First-principles data

CaCoCuSi2 (space group I-4m2) by DFT (r2SCAN) (remark: doubtful: a missing or small moment may come from starting with too little spin, or none) => bulk modulus 112 GPa
TiTa3 (space group Fm-3m) by DFT (r2SCAN) => bulk modulus 177 GPa
cubic LaO2 (space group Fm-3m) by DFT (LDA) (remark: doubtful: the cell is unstable against strain in DFT) => bulk modulus 136 GPa
monoclinic BiO6Sr2Zr (space group P21/c) by MACE-MPA-0 (machine-learned potential) => bulk modulus 123 GPa
monoclinic Hg2SeTe3Zn2 (space group Cm) by MACE-MPA-0 (machine-learned potential) => bulk modulus 39 GPa
orthorhombic PRuSb (space group Pmn21) by DFT (r2SCAN) => bulk modulus 155 GPa
trigonal Al2GaO6Sc (space group P-3m1) by DFT-PBEsol => bulk modulus 210 GPa
trigonal CHfInNb (space group P-3m1) by DFT-PBEsol => bulk modulus 156 GPa
hexagonal InTiZn (space group P63/mmc) by hybrid DFT (HSE06) => bulk modulus 104 GPa
orthorhombic IrNbTa (space group Fmmm) by DFT-PBEsol => bulk modulus 247 GPa
monoclinic Au3Co3Fe (space group Cm) by EAM (force field) => bulk modulus 168 GPa
tetragonal Co2GaMn (space group P4/mmm), started as P4/mmm (form 2) by DFT (r2SCAN) => bulk modulus 179 GPa
rhombohedral LiBiO3 (lithium bismuthate) (space group R3c) by MACE-MPA-0 (machine-learned potential) => bulk modulus 80 GPa
Ta2CrOs (space group P4/mmm) by DFT-PBEsol => bulk modulus 277 GPa
orthorhombic Hf2N4VZr (space group Pmmm) by DFT (r2SCAN) => bulk modulus 260 GPa
tetragonal BaO2Pb (space group P4/mmm) by DFT-PBEsol => bulk modulus 88 GPa
CoSnAl2 (space group Cmcm) by DFT (r2SCAN) => bulk modulus 116 GPa
rhombohedral O6Sc2SnZn (space group R3) by rigid-ion Morse (force field) => bulk modulus 174 GPa
tetragonal NiPtSi (space group P4/nmm) by DFT-PBEsol => bulk modulus 236 GPa
hexagonal BCdMg2N3 (space group P63/mmc) by DFT (r2SCAN) => bulk modulus 107 GPa
rhombohedral LuMg2O6Sb (space group R3) by DFT-PBEsol => bulk modulus 154 GPa
hexagonal LiO (space group P63/mmc) by PBEsol+D3(BJ) => bulk modulus 85 GPa [experiment: bulk modulus = 94.77 GPa (powder, synchrotron XRD in a diamond anvil cell to 57 GPa)]
cubic HfO2 (hafnium oxide) (space group Fm-3m), on the lattice of NpO2 by PET-OMat-S (machine-learned potential) => bulk modulus 89 GPa [experiment: unstrained HfO2 (PbCl2 type, Pnma): bulk modulus = 340 GPa]
tetragonal Al5IrPt4 (space group P4/mmm) by PET-OMat-S (machine-learned potential) => bulk modulus 189 GPa
monoclinic AgAu3Sn (space group C2/c) by DFT (r2SCAN) => bulk modulus 105 GPa
orthorhombic Fe4GaV3 (space group Pmmm) by MACE-MPA-0 (machine-learned potential) => bulk modulus 164 GPa
BiGaSeO6 (space group P312) by DFT (r2SCAN) => bulk modulus 160 GPa
rhombohedral Mn3O7P (space group R3m) by SevenNet-0 (machine-learned potential) => bulk modulus 99 GPa
monoclinic Ca2InPd2Sn3 (space group Cm) by PET-OMat-S (machine-learned potential) => bulk modulus 56 GPa
Yb2PdAuSb2 (space group P-4m2) by SevenNet-l3i5 (machine-learned potential) => bulk modulus 70 GPa
Ti2Mg5 (space group R-3m) by MACE-MPA-0 (machine-learned potential) => bulk modulus 52 GPa
tetragonal Cu5Pd (space group P4/mmm) by DFT-PBEsol => bulk modulus 174 GPa